Simulation summary

r2SCAN meta-GGA gives monoclinic ordered Mo0.375W0.625 in #5 a ρ(300 K) of 5.6 uOhm cm.

PET-OMat-S (machine-learned potential) predicts that orthorhombic P2SeTeZr2 in #44 has a G_VRH of 52.76 GPa, a Young's modulus (Voigt–Reuss–Hill average) of 132.1 GPa, an isotropic Poisson ratio (VRH) of 0.252, a speed of sound (longitudinal, polycrystalline) of 5.121 km s⁻¹, an aggregate shear-wave velocity V_S of 2.951 km s⁻¹ and a θ_D from elastic constants of 355.9 K.

HISS predicts that rhombohedral potassium sodium niobate (KNaNb2O6) in #160 has a computed band gap of 4.40 eV.

r2SCAN meta-GGA gives CsNaY2Se4 in P-6m2 a m_e* of 0.51 m_0.

r2SCAN meta-GGA predicts that hexagonal GeNiTi in #187 (at the lattice parameters of TiIrGe) has a N(E) within ~0.2 eV of E_F of 0.600 states/eV per atom, an average Fermi velocity of 2.740 10⁵ m/s and a spin polarization P close to the Fermi level of -13.42 %.

DFT (PBEsol) gives monoclinic FeMnNi4Pt4 in #10 (remark: not the ground state) a N(E) within ~0.4 eV of E_F of 1.337 states/eV per atom, a spin polarization P close to the Fermi level of -22.55 %, a G_VRH of 84.80 GPa, a Young's modulus (Voigt–Reuss–Hill average) of 225.4 GPa, an ω_max(Γ) of the simulation cell of 298.3 1/cm and a largest on-site spin moment of 3.022 μ_B.

RPA@r2SCAN gives trigonal CsI3K2 in #164 a formation energy of -1.87 eV/atom.

r2SCAN+D3(BJ) predicts that In2Al3P4As in Imm2 has a ⟨ε_∞⟩ of 8.377 and a mean long-wavelength refractive index of 2.894.

DFT-LDA predicts that orthorhombic ordered Sn0.5Ge2.5C in #35 (P = 8 GPa) (remark: without LO-TO splitting) has a highest phonon wavenumber at q = 0 (without LO–TO splitting) of 673 1/cm.

r2SCAN meta-GGA gives tetragonal CuGaPd2 in #123 (remark: without LO-TO splitting) a highest phonon wavenumber at q = 0 (without LO–TO splitting) of 225 1/cm.

r2SCAN meta-GGA predicts that L12 Ir3Ta (P = 8 GPa) has a min. optical phonon freq. at Γ (imag. as negative) of 135.2 1/cm.

HSE06 hybrid DFT predicts that AlFeB2O6 in R-3 (remark: not the ground state) has a computed band gap of 3.72 eV.

r2SCAN meta-GGA gives orthorhombic PdSeTe in #31 a cell volume per atom of 23.3 Å3/atom.

DD-PBE0+SOC gives rhombohedral As2BeCs4 in #166 a computed direct band gap of 2.188 eV.

HSE06 hybrid DFT gives orthorhombic gallium tantalate (GaTaO4) in #65 (+3% strain applied along the [100] axis) a computed band gap of 3.42 eV. In experiments on unstrained GaTaO4 (P2/c), the band gap is 4.61 eV (powder, diffuse reflectance).

PET-MAD-S 1.6 (machine-learned potential) predicts that rhombohedral Mg2S2Te3Zn3 in #160 (remark: without LO-TO splitting) has a highest phonon wavenumber at q = 0 (without LO–TO splitting) of 369 1/cm.

r2SCAN meta-GGA predicts that orthorhombic CdMgTe6Zn4 in #25 has a formation energy of -0.63 eV/atom.

r2SCAN meta-GGA gives rhombohedral MgNZr2 in #160 a lattice constant a of 3.294 Å, a unit cell dimension c of 23.20 Å, a density of 5.045 g/cm3 and a mean distance to the closest neighbouring atom of 2.505 Å.

N12 predicts that tetragonal CCoCuLa2 in #123 has a cell volume per atom of 19.7 Å3/atom.

DFT (PBEsol) predicts that rhombohedral Al2As4In5P3 in #160 has a min. optical phonon freq. at Γ (imag. as negative) of 27.90 1/cm.

r2SCAN+D3(BJ) gives hexagonal HfS4W in #187 (at the lattice parameters of WMoS4) (remark: without LO-TO splitting) a highest phonon wavenumber at q = 0 (without LO–TO splitting) of 440 1/cm.

WC predicts that MoCo5 in P-62m has a total magnetic moment per atom of 0.67 μB per atom.

HSE06 hybrid DFT predicts that CaLi2As2 in P-3m1 (remark: doubtful: it includes the strain energy of another functional's geometry) has a formation energy of -0.60 eV/atom.

HSE06 hybrid DFT gives monoclinic AlAu in #8 a computed band gap of 0.00 eV. When AlAu (phase not stated) is measured, the band gap is 0 eV (metallic, no gap).

r2SCAN meta-GGA gives monoclinic BeSSe5Zn5 in #6 (P = 1 GPa) (remark: without LO-TO splitting) a highest phonon wavenumber at q = 0 (without LO–TO splitting) of 482 1/cm.

r2SCAN meta-GGA gives tetragonal CGe2Pb2Sn in #119 (under +3.6% shear between [001] and [110]) a min. optical phonon freq. at Γ (imag. as negative) of 39.85 1/cm.

optB86b-vdW predicts that Zr2VMn in R-3m (on the lattice of Zr2VW) has a total magnetic moment per atom of 0.00 μB per atom.

DFT-LDA gives K2SnTeO6 in R3 a ⟨ε_∞⟩ of 3.175, a mean long-wavelength refractive index of 1.782 and a birefringence (n_e − n_o) of -0.166.

RPA@r2SCAN predicts that half-Heusler BiCuMg in #216 (remark: doubtful: it includes the strain energy of another functional's geometry) has a formation energy of -0.20 eV/atom.

DFT-LDA predicts that 2H-copper gallium oxide in #194 (remark: doubtful: it includes the strain energy of another functional's geometry) has a formation energy of -1.53 eV/atom.

r2SCAN+rVV10 gives orthorhombic AlCrSe3 in #36 a lattice constant a of 3.772 Å, a lattice constant b of 19.37 Å, a unit cell dimension c of 6.139 Å, a density of 4.678 g/cm3 and a mean distance to the closest neighbouring atom of 2.403 Å.

PET-OMat-S (machine-learned potential) predicts that MoAgNi2 in I4/mmm has an elastic tensor component C44 of 94.70 GPa and an isotropic Poisson ratio (VRH) of 0.399.